Simulation summary

Calculations on orthorhombic ordered Sn0.5Si0.5CO4 (Imm2) with DFT-PBEsol yield a mean high-frequency relative permittivity of 3.153 and a long-wavelength refractive index n_∞ averaged over polarisation directions of 1.776. With DFT-PBE, we obtain for cubic ordered BaZr0.5Ti0.5O3 (Fm-3m) a mean high-frequency relative permittivity of 5.651, a long-wavelength refractive index n_∞ averaged over polarisation directions of 2.377 and a Δn (n_e − n_o) of 0.000. Calculations on tetragonal ordered ZnTe0.5Se0.5 (P-4m2) with DFT-PBEsol (remark: doubtful) yield a mean high-frequency relative permittivity of 8.393. Calculations on monoclinic ordered LaCl1.5Br1.5 (Pm) with DFT-PBEsol yield a mean high-frequency relative permittivity of 4.300. Calculations on Ga2AlPAs2 (P3m1) with DFT-PBE (remark: doubtful) yield a mean high-frequency relative permittivity of 11.96. With DFT-PBEsol, we obtain for monoclinic ordered Ge1.5SnSi0.5N4 (Pm) a mean high-frequency relative permittivity of 5.671. Calculations on cubic Na3SbSe4 (I-43m) with DFT-r2SCAN yield a mean high-frequency relative permittivity of 5.276, a long-wavelength refractive index n_∞ averaged over polarisation directions of 2.297 and a Δn (n_e − n_o) of 0.000. Calculations on monoclinic ordered PbSn0.5Ge0.5Cl4 (Pm) with DFT-PBE yield a mean high-frequency relative permittivity of 4.079 and a long-wavelength refractive index n_∞ averaged over polarisation directions of 2.020. Calculations on orthorhombic ordered Mg0.25Zn0.5Hg0.25Se (Pmm2) with DFT-PBE (remark: doubtful) yield a mean high-frequency relative permittivity of 8.197 and a long-wavelength refractive index n_∞ averaged over polarisation directions of 2.863. With DFT-PBEsol, we obtain for trigonal Na6SO5 (P3) a mean high-frequency relative permittivity of 2.838 and a long-wavelength refractive index n_∞ averaged over polarisation directions of 1.685. With DFT-PBEsol, we obtain for tetragonal ordered KI0.5Cl0.5 (P4/mmm) a mean high-frequency relative permittivity of 2.646, a long-wavelength refractive index n_∞ averaged over polarisation directions of 1.627 and a Δn (n_e − n_o) of -0.013. With PBE+D3(BJ), we obtain for trigonal H2CdO2 (P-3m1) a mean high-frequency relative permittivity of 3.531 and a long-wavelength refractive index n_∞ averaged over polarisation directions of 1.879. In the lab, it shows a refractive index of 1.802 (at 589 nm, in the basal plane). Calculations on SbTaO4 (Pc) with DFT-PBEsol yield a mean high-frequency relative permittivity of 6.362 and a long-wavelength refractive index n_∞ averaged over polarisation directions of 2.522. Experimentally, SbTaO4 (stibiotantalite, Pna21) has a refractive index of 2.46 (single crystal, at 589 nm, greatest principal value). Calculations on alpha-PbO2-type GeO2 (Pbcn) with DFT-PBEsol yield a mean high-frequency relative permittivity of 4.538 and a long-wavelength refractive index n_∞ averaged over polarisation directions of 2.130. Measurements on GeO2 (P42/mnm) find an electronic permittivity of 4.1 (in the basal plane). Measurements on GeO2 (amorphous) find a refractive index of 1.6 (glass). With DFT-PBE, we obtain for cubic CsAlO2 (Fd-3m) a mean high-frequency relative permittivity of 3.227, a long-wavelength refractive index n_∞ averaged over polarisation directions of 1.796 and a Δn (n_e − n_o) of 0.000. Calculations on cubic CsRbTeBr6 (F-43m) with DFT-PBE yield a mean high-frequency relative permittivity of 3.676, a long-wavelength refractive index n_∞ averaged over polarisation directions of 1.917 and a Δn (n_e − n_o) of 0.000.